Calculated properties

GFN1-xTB (tight binding) gives Si₄Ge₃C in P-43m, cubic (-1.5% uniaxial strain along [111], other dimensions held) a Fermi-level density of states of 0.104 states/eV per atom, a strain energy of 2.515 meV/atom and an applied uniaxial stress (σ > 0 for tension) of -2.736 GPa.
DFT-r2SCAN gives Hf₂SrBaO₆ in Fm-3m, cubic (-3.6% biaxial strain in the (001) plane) a density of 8.402 g/cm³, an avg. NN distance r_NN of 2.181 Å, a shortest Ba–neighbor distance in the first coordination shell of 2.819 Å, a longest Ba bond length in the first coordination shell of 2.901 Å and a (001) out-of-plane strain of 1.920 %.
Measurements on unstrained PbTiO3 (tetragonal perovskite, P4mm) find a bulk modulus of 85.7 GPa (X-ray diffraction). DFT (LDA) gives PbTiO3 in Pm-3m (on the lattice of PbHfO3) a compression modulus of 98 GPa.
PET-OMat-S (machine-learned potential) gives AlAu₄Ag in P-6m2, hexagonal a V/N of 17.6 Å3/atom.
In the lab, VPt3 (Pm-3m) shows a volume of 14.59 Å³/atom (diffraction). DFT (LDA) predicts that VPt3 in Pm-3m has a V/N of 14.2 Å3/atom.
DFT-PBEsol gives a freestanding sheet of ReMoS₂Te₂ (+2.4% uniaxial strain along a shortest lattice vector) a lattice constant a of 3.319 Å, a cell length b of 5.701 Å, an avg. NN distance r_NN of 2.484 Å, a geometric thickness (center to center of the outermost atoms) of 3.555 Å, a shortest Mo–neighbor distance in the first coordination shell of 2.400 Å and a longest Mo bond length in the first coordination shell of 2.459 Å.
Experimentally, BaTiO3 (Pm-3m) has a band gap of 3.41 eV (thermal gap from high-temperature equilibrium conductivity (above 600 C), conductivity minimum vs PO2). PBEsol0 predicts that cubic perovskite barium titanate has a calculated E_gap of 3.83 eV.
DFT-r2SCAN predicts that NaKI₂ in R-3m, rhombohedral has an electron effective mass of 0.31 m0.
DFT-PBEsol predicts that Ti4Cu5Ni in P4/mmm has a heat of formation of -0.05 eV/atom.
PBE+D2 predicts that a sheet of MnI2 (on the lattice of MgI2) has a magnetic moment of 1.67 Bohr magnetons per atom.
r²SCAN+SOC gives B2 AlPd in Pm-3m, cubic a DOS near E_F (about ±0.2 eV) of 0.304 states/eV per atom and an average v_F of 10.89 10⁵ m/s.
GLLB-SC gives a freestanding sheet of MoW₂Te₆ an electron effective mass of 0.42 m0.
DFT-PBEsol gives Fe2SnPb in P-6m2 a heat of formation of 0.13 eV/atom.
revPBE+D3(BJ) predicts that Mg2AgCd in Fm-3m (at 4 GPa) has a V/N of 17.3 Å3/atom.
AM05+U gives VSeO₄ in P2₁/c, monoclinic (spins ferromagnetic) a magnetic moment of 0.17 Bohr magnetons per atom.
DFT (LDA) gives CaPb3 in Pm-3m a polycrystalline shear modulus in the Voigt-Reuss-Hill approximation of 20.82 GPa, an isotropic Young's modulus in the Voigt–Reuss–Hill (VRH) scheme of 54.58 GPa, an elastic constant C11 of 68.28 GPa, an elastic constant C12 of 37.94 GPa, an elastic constant C44 of 25.73 GPa and an isotropic Poisson ratio (VRH) of 0.311.